DFT results

We ran r2SCAN on CrNiRu3 (P21/m) and found that its Cr-3d N(EF) per eV per Cr atom is 0.70, its Ni-3d N(EF) per eV per Ni atom is 0.62 and its Ru-4d N(EF) per eV per Ru atom is 0.60. When LaO (Fddd) is calculated with r2SCAN+rVV10, the C44 is 23.7 GPa, the C55 is 39.9 GPa and the C66 is 32.4 GPa. We ran r2SCAN on FrIn5S8 (C2/m) and found that its avg. Bader vol. (Fr) is 39.3 Å3, its avg. Bader vol. (In) is 15.7 Å3 and its avg. Bader vol. (S) is 28.3 Å3. When Ba5Rh2Ag (I4/mcm) is calculated with r2SCAN, the G is 6.0 GPa, the modulus of elasticity in tension is 16.5 GPa, the Poisson's ratio σ is 0.37, the density is 5.87 g cm⁻³, the bulk modulus is 21.7 GPa and the A^U is 0.28. When CuGa2Se3Cl (Cm) is calculated with r2SCAN+rVV10, the avg. Bader vol. (Cu) is 15.1 Å3, the avg. Bader vol. (Ga) is 14.2 Å3, the avg. Bader vol. (Se) is 30.5 Å3 and the avg. Bader vol. (Cl) is 29.9 Å3. When Zr3IrPd2 (Cmmm) is calculated with r2SCAN, the C11 is 231 GPa, the C12 is 137 GPa, the C13 is 158 GPa, the C22 is 181 GPa, the C23 is 129 GPa and the C33 is 185 GPa. When EuCrGeO5 (Pbam) is calculated with r2SCAN+U, the volume per atom is 11.4 Å^3/atom. In the lab, it shows a volume of 11.27 Å³/atom (diffraction). We ran r2SCAN on FeB2 (P63/mmc) and found that its average imaginary part of the interband relative permittivity (800–2500 nm) is 24. We ran r2SCAN on BaAg2IrF8 (P2/m) and found that its electron DOS effective mass is 14 mₑ, its conduction band effective density of states Nc at room temperature is 1.3e+21 cm^-3, its energy difference from the first conduction band to the next with the same spin is 2.36 eV, its valence-band hole effective mass is 4.1 mₑ, its valence-band density-of-states effective mass is 6.8 mₑ and its Nv at room temperature is 4.5e+20 cm^-3. We ran r2SCAN on NbPd6Au (P4/mmm) and found that its formation enthalpy is -0.33 eV/atom. We ran r2SCAN on TbTc2 (P63/mmc) and found that its average Bader charge of Tb is 1.39 e and its average Bader charge of Tc is -0.70 e. We ran r2SCAN on NaAgZn2F6 (C2/c) and found that its effective mass of electrons at an angle of 4° to [101] is 0.51 mₑ, its electron mass parallel to the b-axis is 0.53 mₑ and its effective electron mass at 26° to the c direction is 0.55 mₑ.